HSEsol run on Ca2AlNbO6 (P21/c) finished: formation energy = -3.2 eV/atom
PET-OMat (a learned potential that was trained on PBE), at its own relaxed structure and not DFT's run on uranium trisilicide (Pm3̄m) finished: formation energy = -0.4 eV/atom; vs lab value: formation enthalpy -31.6 kcal/mol (298 K)
HSE06 hybrid DFT run on spinel cadmium chromium selenide finished: formation energy = -0.9 eV/atom
MS2 run on corundum-type Ti2O3 (R-3c) finished: formation energy = -3.0 eV/atom; vs lab value: formation enthalpy -1518 kJ/mol (298 K)
BLYP run on Ni₂NbSn (Fm3̄m) finished: formation energy = -0.1 eV/atom
rVV10 run on CeRhIn₅ (P4/mmm) finished: formation energy = -0.4 eV/atom
DFT-LDA run on osmium diantimonide (Pnnm) finished: formation energy = 0.0 eV/atom; vs lab value: formation enthalpy -22.2 kJ/mol (powder, high-temperature direct synthesis calorimetry)
r²SCAN, corrected for spin-orbit coupling run on CdCl2-type nickel(II) iodide finished: formation energy = -0.3 eV/atom; vs lab value: formation enthalpy -22.4 kcal/mol (298 K)
revPBE run on cubic Laves phase GdRh₂ finished: formation energy = -0.7 eV/atom; vs lab value: formation enthalpy -196.2 kJ/mol, or -0.6778 eV/atom (powder, direct synthesis calorimetry)
optB88-vdW run on hexagonal FeGe (P6/mmm) finished: formation energy = -0.1 eV/atom
vdW-DF-cx run on CsSc(SeO₃)₂ (Pnma) finished: formation energy = -1.8 eV/atom
B3LYP run on Li2ZnSnSe4 (Pc) finished: formation energy = -1.0 eV/atom